DFT results

r²SCAN run on Ba₃U₂O₄N₃ [No. 71] finished: volume = 17.6 A^3/atom
r²SCAN run on Zr₄IrPd [No. 124] finished: volume = 20.2 A^3/atom
r²SCAN run on CsSrCuF₆ [No. 74] finished: volume = 17.1 A^3/atom
r²SCAN run on CsRbK₂V₂O₇ [No. 12] finished: volume = 19.4 A^3/atom
r²SCAN run on Rb₂LiIrH₆ [No. 164] finished: volume = 15.2 A^3/atom
r2SCAN+rVV10 run on C14H14BrN [P-1] finished: volume = 9.4 A^3/atom
r²SCAN run on Hf₅Ru₆Zn [No. 71] finished: volume = 16.2 A^3/atom
r2SCAN+rVV10 run on Ca₈SnBi₅ [No. 82] finished: volume = 31.6 A^3/atom
r²SCAN run on Y3Ir2PtZn3 [P-62m] finished: volume = 19.1 A^3/atom
r²SCAN run on CaCuP₂ [No. 63] finished: volume = 17.4 A^3/atom
r2SCAN+rVV10 run on Bi(NO₃)₃ [No. 14] finished: volume = 12.8 A^3/atom
r²SCAN run on KNaAs2O6 [C2/c] finished: volume = 14.9 A^3/atom
r²SCAN run on MgV₂Ru₃ [No. 123] finished: volume = 13.9 A^3/atom
r²SCAN run on MgNi14Cu [Amm2] finished: volume = 10.9 A^3/atom
r2SCAN+U+rVV10 run on (NH4)2VF5 [Pnma] finished: volume = 8.0 A^3/atom [measured: volume = 8.23 Å³/atom (93 K, diffraction)]
r2SCAN+rVV10 run on C₃H₁₀CuO₈ [No. 2] finished: volume = 8.2 A^3/atom [measured: volume = 8.66 Å³/atom (293 K, diffraction)]
r²SCAN run on Gd₂YMg₃Rh₂Pd [No. 38] finished: volume = 21.1 A^3/atom
r²SCAN run on Sr₆MgAu₂ [No. 71] finished: volume = 38.5 A^3/atom
r2SCAN+rVV10 run on Rb₂MnU₂Se₆ [No. 12] finished: volume = 31.8 A^3/atom
r²SCAN run on Ho₃Tm₅N₈ [No. 166] finished: volume = 13.9 A^3/atom
r2SCAN+rVV10 run on Rb₂SnTe₂S [No. 2] finished: volume = 39.8 A^3/atom
r²SCAN run on LuCo₅P₃ [No. 62] finished: volume = 11.8 A^3/atom
r²SCAN run on MnPd₄Pt [No. 65] finished: volume = 14.9 A^3/atom
r²SCAN run on CuAu3 [Pm-3m] finished: volume = 16.1 A^3/atom [measured: volume = 15.76 Å³/atom (diffraction)]